monoclinic Al3 Co1 Ga1 Ru1 Sc3 (Pm) (Pm atomic arrangement with 67% mixed pairs) was studied in PET-OMat-S (machine-learned potential), where its volume equals 16.9 Å³/atom.
In experiments on C6H3I3 (P212121) at ambient pressure, the volume is 18.62 Å³/atom (161 K, diffraction). orthorhombic C₆H₃I₃ (P2₁2₁2₁) (at 6 GPa) was studied in PET-MAD-S 1.6+D3(BJ) (machine-learned potential), where its volume equals 14.2 Å³/atom.
Measurements on unstrained Te (P3121) find a volume of 33.94 Å³/atom (diffraction). trigonal Te (P3₁21) (uniaxial [0001] strain of +2.4%) was studied in r2SCAN-L, where its volume equals 36.4 Å³/atom.
Within PBEsol, monoclinic Ca1 O2 Ta1 (C2/m) (remark: doubtful: it relaxed to a cell whose proportions differ from the given one's by over 8%) is found to have a volume of 11.5 Å³/atom.
tetragonal Ag1 Pd1 Sr2 (P4/mmm) was studied in MACE-MPA-0 (machine-learned potential), where its volume equals 28.3 Å³/atom.
In the lab, Cl3 Ga1 (C2/m) at ambient pressure shows a volume of 29.31 Å³/atom (diffraction). Within r2SCAN+rVV10, triclinic Cl3 Ga1 (P1̄) (at 2 GPa) is found to have a volume of 23.3 Å³/atom.
tetragonal Mg3 Ni12 W1 (P4/mmm) was studied in r2SCAN, where its volume equals 11.7 Å³/atom.
tetragonal As2 Na2 O1 Sc2 (I4/mmm) was studied in r2SCAN, where its volume equals 19.9 Å³/atom.